With strained cells' stresses (r2SCAN+rVV10), we obtain for AgScS2 (R3m) a longitudinal elastic modulus (AMSET input) of 102 GPa.

Calculations on tetragonal In3Fe (P42/mnm, No. 136) (no spin) with r2SCAN yield a density of 7.99 g/cm^3 and a cohesive energy of the solid of 2.82 eV/atom.

With r2SCAN+rVV10, we obtain for orthorhombic BiYTe (Pnma, No. 62) a net magnetization of 0.00 μB per atom.

With r2SCAN+rVV10, we obtain for tetragonal GaBe2CuTe4 (I-4, No. 82) a mean atomic volume of 24.5 Å³/atom.

With r2SCAN, we obtain for trigonal Ti4Li2O9(01-13) surface (P-3c1, No. 165) a surface energy of 1.14 J m⁻².

Calculations on CaAgSn (P-6m2) with r2SCAN yield a mean atomic volume of 24.6 Å³/atom.

Calculations on monoclinic SnHf3O8 (P2, No. 3) with r2SCAN yield a mean atomic volume of 12.2 Å³/atom.

With r2SCAN with independent particles and HSE06's gap, we obtain for orthorhombic MnCaO3 (Pnma, No. 62) a polarization-dependent absorption edge shift of 0.02 eV, a high-frequency dielectric constant ε_∞ in the independent-particle approximation of 6.69, a theoretical maximum solar cell efficiency for a film 30 nm thick of 5.4 % and an optical absorption coefficient α at 589 nm of 0.00 per μm.

With perturbation theory (r2SCAN), we obtain for monoclinic HfZn2O4 (C2/m, No. 12) an ε_∞ used in AMSET of 3.9.

Calculations on orthorhombic PdTaSi (Pnma, No. 62) with r2SCAN yield a density of 11.70 g/cm^3, a formation energy ΔE_cp relative to the most competing phases of 35 meV/atom, a cohesive energy of the solid of 6.18 eV/atom and a N(E_F) of 0.52 per eV per atom.

With r2SCAN, we obtain for B20 RhGe a heat of formation of -0.49 eV/atom. Experiment gives RhGe (Pnma) a formation enthalpy of -110 kJ/mol, or -0.59 eV per atom (by direct synthesis calorimetry).

With r2SCAN, we obtain for SrGa2O4 (P21/c) a computed VBM–CBM gap of 3.85 eV. Measurements on SrGa2O4 (phase not stated) find an optical gap of 4.7 eV (optical absorption).

With r2SCAN, we obtain for orthorhombic VTi2C3 (Immm, No. 71) a net magnetization of 0.00 μB per atom.

With HSE06, with r2SCAN's spin-orbit correction, we obtain for orthorhombic Cd3K2Te4 (Pnma, No. 62) a computed photodiode band gap of 2.14 eV.

Calculations on orthorhombic Sc4SiS2 (Cmc21, No. 36) (spin-orbit: if heavy) with isotropic Eliashberg theory in r2SCAN yield an isotropic Eliashberg T_c (r2SCAN, SOC-corrected where applicable) of 0.2 K.

Calculations on monoclinic W2SnO8 (P2/c, No. 13) with r2SCAN yield an electronic dielectric permittivity ε_el (r2SCAN meta-GGA) of 4.35.

Calculations on La4GeTe3 (Cmmm) with r2SCAN+rVV10 yield a density of 6.33 g/cm^3, a formation energy ΔE_cp relative to the most competing phases of 3 meV/atom, a cohesive energy of the solid of 5.27 eV/atom and a N(E_F) of 0.42 per eV per atom.

With Meep, on r2SCAN, we obtain for orthorhombic CoScGe (Pnma, No. 62) a wire-grid polarizer extinction ratio at 365 nm of 27.6 dB and a wire-grid polarizer transmittance at 365 nm of 65 %.

Calculations on the (130) surface of SrRhCd2 (Cmcm) with r2SCAN yield a work function φ of 3.33 eV.

With r2SCAN, we obtain for β-CrHgO4 a mean atomic volume of 15.0 Å³/atom.

Calculations on hexagonal Zr3Sc (P63/mmc, No. 194) with r2SCAN, from the optical spectrum yield an intraband plasma energy ħω_p of 3.17 eV.

With r2SCAN, we obtain for tetragonal ordered In0.75Al0.25P (I-42m, No. 121) a density of 4.23 g/cm^3, a formation energy ΔE_cp relative to the most competing phases of 3 meV/atom and a cohesive energy of the solid of 3.51 eV/atom.

Calculations on tetragonal NiHf2(321) surface (I4/mcm, No. 140) (no spin) with r2SCAN yield a surface energy of 2.16 J m⁻².

Calculations on tetragonal AuTa2(301) surface (P42/mnm, No. 136) with r2SCAN yield a surface energy of 2.42 J m⁻².

Calculations on Fe2Pt3Al (Cmmm) with r2SCAN yield a maximum local moment m_max of 3.32 μB, a saturation magnetisation μ_0M_s of 0.99 T, a spin polarization ratio at the Fermi energy (absolute value) of 49 % and an E(lowest non-FM order) − E(FM) of 27 meV per magnetic atom.

Calculations on hexagonal IrBa3N3 (P63/m, No. 176) with r2SCAN+rVV10 yield a heat of formation of -0.67 eV/atom.

Calculations on hexagonal InNiY (P-62m, No. 189) with phonons alone in r2SCAN, at 300 K yield a r2SCAN electron mean free path at 300 K, including any spin-orbit correction of 3.8 nm and an electron-phonon resistivity ρ_e-ph at T = 300 K of 47.06 micro-ohm cm.

With r2SCAN, we obtain for cubic TcTlO3 (Pm-3m, No. 221) a net magnetization of 0.00 μB per atom.

Calculations on the (10-10) surface of CaAg2Zn3 (P6/mmm) with r2SCAN yield a surface energy of 0.94 J m⁻².

Calculations on tetragonal Cd2OS (I-42d, No. 122) with r2SCAN yield an integrated molar absorption coefficient of the strongest IR line of 689 km/mol per formula unit, a volume-normalised total infrared band strength of 23.55 km/mol per Å³, a ratio of strongest-line to total infrared intensity (I_max/I_tot) of 36 % and a maximum zone-center phonon frequency without the nonanalytic correction of 436 cm⁻¹.

Calculations on monoclinic VMg2O3 (C2/m, No. 12) with r2SCAN+U yield a mean atomic volume of 9.6 Å³/atom.

With an independent-particle absorption spectrum (r2SCAN, shifted to HSE06's gap), we obtain for InS (P3m1) a computed blueshift of the optical absorption onset from the electronic band gap of 1.18 eV, a Δn at 589 nm of 0.079 and a 589 nm refractive index of 3.37.